Simulation summary

DFT-PBEsol gives NiFe [R-3m] a V/N of 11 A^3/atom. Experimentally, NiFe (P4/mmm) has a volume of 11.49 Å³/atom (diffraction).